Simulation summary

Crystal & Space group & System & experiment & Theory & Remark & Result \\
\hline
ordered Mg$_{0.5}$Zn$_{0.5}$O & P3m1 & +1.2% uniaxial strain parallel to [0001] & - & rev-vdW-DF2 & - & uniaxial stress σ (positive in tension) 1.365 GPa \\
zinc-blende GaN & - & +3% strain along [111], no Poisson relaxation & unstrained GaN (zinc blende, F-43m): electronic permittivity = 5.35 (single crystal, 300 K) & LDA & doubtful & relative permittivity ε$_{r}$ (electronic contribution, averaged over directions) 6.454 \\
TaP & P6$_{3}$/mmc & external pressure of 7.5 GPa & - & PBE & - & softest optical mode frequency at q = 0 (negative if unstable) 150.9 cm-1 \\
Sr$_{2}$ZrTiO$_{6}$ & P4/mcc & - & - & PW91 & - & theoretical energy band gap 2.5 eV \\
Ni$_{5}$CuSe$_{6}$ & R$\bar{3}$ & - & - & MACE-MPA-0 (machine-learned potential) & - & bulk modulus B$_{0}$ 105 GPa \\
GeBi3SbTe7 & P3m1 & +3% biaxial strain in the (0001) plane & - & HSE06@PBE & doubtful: the step to a band edge, which was taken from another method's bands, may not hold here & theoretical energy band gap 0.4 eV \\
zinc-blende InP & - & - & band gap = 1.41 eV (zincblende, 0 K) & PBE+D3(BJ) & - & theoretical smallest direct gap 0.548 eV \\
Mo & Im$\bar{3}$m & external pressure of 2 GPa & - & r2SCAN & - & DOS near E$_{F}$ (about ±0.2 eV) 0.568 states/eV per atom; ⟨v$_{F}$⟩ 8.379 10⁵ m/s \\
ZrMoCN & P3m1 & - & - & PET-MAD-S 1.6 (machine-learned potential) & - & softest optical mode frequency at q = 0 (negative if unstable) 137.8 cm-1 \\
Zr4CrC2N3 & I4/mmm & - & - & SCAN & - & net magnetic moment μ 0.3 Bohr magnetons per atom \\
MgCu2O4 & Fd-3m & - & - & LDA & - & net magnetic moment μ 0.0 Bohr magnetons per atom \\
HfPtS2Te2 & - & sheet, +0.75% uniaxial strain along a shortest lattice vector & - & PBE & - & vacuum work function 4.6 eV \\
orthorhombic-I HfO2 & Pbca & +0.8% biaxial strain in the (001) plane & HfO2 (Pbca): a = 5.06, b = 10.017, c = 5.228 Å (diffraction, on the paper's own axes); unstrained HfO2 (tetragonal, P42/nmc): density = 10010 kg/m³ & PBEsol & - & lattice parameter a 5.176 Å; b 5.291 Å; c 10.01 Å; mass density 10.20 g/cm3; avg. NN distance r$_{NN}$ 2.085 Å; distance from oxygen to the closest atom in its first coordination shell 2.041 Å \\
CoCuAl$_{5}$ & Cm & under biaxial strain of +0.5% in the (010) plane & - & EAM (force field) & - & atomic volume 15 A^3/atom \\
Ta$_{5}$Nb & P2/m & - & - & RPBE & - & density of states at the Fermi energy 1.248 states/eV per atom \\
wurtzite Si$_{0.5}$Ge$_{0.5}$ & - & - & - & r2SCAN & doubtful: it includes the strain energy of another functional's geometry & energy relative to the Pm phase 16.29 meV/atom \\
Mn$_{5}$SbO$_{12}$ & C2/m & under biaxial strain of +2.4% in the (001) plane & - & PBE+D3(BJ) & - & atomic volume 12 A^3/atom \\
ScGeSbTe$_{4}$ & - & two-dimensional crystal & - & r2SCAN & - & theoretical smallest direct gap 0.385 eV \\
hexagonal close-packed Al & - & under biaxial strain of +0.5% in the (0001) plane & unstrained Al (Fm-3m): volume = 16.60 Å³/atom (diffraction) & rVV10 & - & atomic volume 17 A^3/atom \\
BaPbZr2O6 & Cm & -0.75% biaxial strain in the (100) plane & - & mBJ & doubtful & reciprocal of the direction-averaged inverse hole effective mass 1.758 mₑ \\
Cd2VAsO7 & C2/m & C2/m order with 0% unlike pairs & - & PBE & doubtful: it includes the strain energy of another functional's geometry & configurational energy (Cm ordering taken as zero) 10.10 meV/atom \\
GeS & R3m & - & GeS (Pnma): band gap = 1.65 eV & GLLB-SC & - & theoretical energy band gap 0.4 eV \\
NaBr & Fm-3m & on the lattice of AgBr & unstrained NaBr (Fm-3m): Young's modulus = 29 GPa, C11 = 40.2 GPa (single crystal, 298 K); unstrained NaBr (rock salt, Fm-3m): shear modulus = 11.91 GPa (298 K, Hill average of single-crystal elastic constants, ultrasonic pulse); unstrained NaBr (rock-salt, Fm-3m): C12 = 9.7 GPa (single crystal, 293 K) & optB88-vdW & - & reciprocal of the direction-averaged inverse hole effective mass 0.934 mₑ; shear modulus (VRH average) 15.70 GPa; aggregate Young's modulus Y (VRH) 40.33 GPa; elastic tensor component C$_{11}$ 68.89 GPa; elastic tensor component C$_{12}$ 12.37 GPa \\
ordered Sc$_{0.5}$Ga$_{0.5}$N & P4/mmm & -1.6% uniaxial strain parallel to [100] & - & r2SCAN & - & c 4.432 Å; mass density 5.643 g/cm3; avg. NN distance r$_{NN}$ 2.177 Å; distance from gallium to the closest atom in its first coordination shell 2.177 Å; longest center-to-vertex distance in the Ga coordination polyhedron 2.216 Å; average strain perpendicular to the loading direction 0.329 % \\
ordered CdSe$_{0.5}$Te$_{0.5}$ & P3m1 & - & - & r2SCAN & - & formation enthalpy -0.6 eV/atom \\
ordered Ta$_{0.5}$Nb$_{0.5}$P & Pm & - & - & PBEsol & - & formation enthalpy -0.4 eV/atom \\
Al2PAs & Cm & +1% uniaxial strain along [100] & - & GFN1-xTB (tight binding) & - & atomic volume 22 A^3/atom \\
BaZrO$_{2}$Se & P4/mmm & - & - & GW (G0W0@LDA) & - & theoretical smallest direct gap 2.951 eV \\
Ba3ZrSn2O9 & P-3m1 & - & - & SevenNet-l3i5 (machine-learned potential) & - & elastic tensor component C$_{44}$ 90.70 GPa \\
NiAs-type CrTe & P6$_{3}$/mmc & - & volume = 21.31 Å³/atom (diffraction) & PBEsol & - & atomic volume 21 A^3/atom \\
PdPtCo2O4 & C2/m & +1% uniaxial strain along [001] & - & PBE & doubtful & strain energy per atom 0.780 meV/atom \\
InSbSeTe$_{2}$ & - & two-dimensional crystal & - & LDA & doubtful & ionization potential 5.1 eV \\